DFT results

Ru2Pd8Ga (space group C2/m) by DFT-r2SCAN -> calculated energy gap 0.00 eV
C12H12O4 (space group C2/m) by rVV10 -> volume per atom 8.5 Å^3/atom; vs experimental value: volume = 9.20 Å³/atom (293 K, diffraction)
TaMo5W3 (space group Imm2) by SOGGA -> D(E) averaged from about 0.2 eV below to about 0.2 eV above E_F 0.450 states/eV per atom
Si2H2Cl4 (space group P2_1/c) by DFT-HSE06 (remark: doubtful) -> hole effective mass m_h* harmonically averaged over directions 6.295 m0
CaZnO2 (space group P2_1/m), at p = 2 GPa by DFT-PBEsol -> calculated energy gap 2.06 eV
AuCuZn2 (space group Pmmn), -2.4% biaxial strain in (001), no Poisson relaxation by PET-OMat-S (machine-learned potential) -> E_strain 13.41 meV per atom, average in-plane stress (σ_xx + σ_yy)/2 (tensile > 0) -6.617 GPa
MgVGaO4 (space group Imma) by DFT-r2SCAN -> unit cell dimension a 5.819 angstrom, unit-cell parameter b 5.881 angstrom, cell length c 8.400 angstrom, theoretical density 4.829 g cm⁻³, average nearest-neighbor distance 1.915 angstrom
ordered Hf0.5Zr0.5S1.5Se0.5 (space group Pm) by SevenNet-0+D3(BJ) (machine-learned potential) -> Hill shear modulus 23.14 GPa, VRH Young's modulus 58.54 GPa, polycrystalline Poisson's ratio ν (Hill average) 0.265